Computed values

Q: What does DFT-HSE06 give for trigonal CdHgSe$_{2}$ in #156 (under 1 GPa)?
A: The calculated energy band gap is 0.2 eV.

Task: estimate the LAK result for orthorhombic SnGeSi$_{2}$O$_{8}$ in #71 (-1% [100] uniaxial strain).
Answer: electron effective mass 0.34 m₀

Q: What does PBE+D3(BJ) give for rhombohedral CuMgPBr in #160 (at the lattice parameters of MgCuPCl)?
A: The mean NN distance is 2.434 Å and the ⟨d⟩ from the Br site to its 3 NNs is 2.650 Å.

Q: What does HSE06@PBE give for Ge2Si3C5 in P3m1 (+3% biaxial strain in the (0001) plane, other dimensions held)?
A: The calculated energy band gap is 2.8 eV.

Task: estimate the PBE+D3(BJ) result for LiTi3Se6 in P-3m1 (+2.4% biaxial strain in the (0001) plane, other dimensions held).
Answer: mean NN distance 2.578 Å, minimum distance from Ti to its nearest neighbors 2.551 Å and longest Ti bond length in the first coordination shell 2.612 Å

Task: estimate the DFT-PBE result for hexagonal Y$_{5}$Si$_{3}$Ge in #193 (remark: without LO-TO splitting).
Answer: maximum zone-center phonon frequency (no LO-TO splitting) 254 cm^-1

Task: estimate the DFT-r2SCAN result for hexagonal InP in #187.
Answer: average volume per atom 22 A^3/atom
Measurements on InP (F-43m) find a volume of 25.41 Å³/atom (diffraction).

Task: estimate the DFT-PBE result for TlAlSe2 in I4/mcm (+1.5% biaxial strain in the (100) plane).
Answer: calculated minimum direct energy gap 0.515 eV

Task: estimate the DFT-PBEsol result for zinc-blende SiGe in F-43m.
Answer: shear modulus (VRH average) 56.32 GPa, polycrystalline Young's modulus (Hill) 137.4 GPa, energy per atom referenced to the Pmm2 structure 7.61 meV/atom, VRH Poisson's ratio 0.220 and empirically predicted hardness H$_{V}$ 8.505 GPa

Q: What does DFT-PBEsol give for tetragonal BiNaS$_{2}$ in #141?
A: The harmonic mean of the directional hole effective masses is 0.130 m₀.

Q: What does DFT-r2SCAN give for WMoSi4 in P2 (remark: doubtful: it includes the strain energy of another functional's geometry)?
A: The formation energy per atom is -0.3 eV per atom.

Q: What does DFT-r2SCAN give for monoclinic Al$_{2}$AsSb in #8 (ordering with Cm symmetry, 61% of pairs unlike) (remark: doubtful: it includes the strain energy of another functional's geometry)?
A: The ΔE relative to the Cm ordered structure (44% unlike pairs) is -10.31 meV/atom.

Task: estimate the HSEsol result for TiGeSi2O8 in P3m1 (at 10 GPa).
Answer: calculated minimum direct energy gap 6.365 eV

Task: estimate the DFT-PBEsol result for tetragonal AgInO in #123.
Answer: density of electronic states g(E) within roughly 0.2 eV on either side of the Fermi level 0.184 states/eV per atom, elastic stiffness c11 92.48 GPa, elastic stiffness c12 78.38 GPa, elastic stiffness c13 59.23 GPa, elastic stiffness c33 216.0 GPa and elastic stiffness c44 2.87 GPa

Q: What does DFT-PBEsol give for trigonal NiPtFe in #156 (under biaxial strain of +0.8% in the (11$\bar{2}$0) plane)?
A: The density of electronic states g(E) within roughly 0.2 eV on either side of the Fermi level is 0.872 states/eV per atom, the mean magnitude of the group velocity on the Fermi surface is 3.980 10⁵ m/s, the spin polarization ratio near the Fermi energy is -58.21 % and the maximum local spin moment is 2.782 μ_B.

Q: What does r²SCAN+rVV10 give for a sheet of SnSSe (+0.8% biaxial strain in its plane)?
A: The harmonic mean of the directional hole effective masses is 0.391 m₀.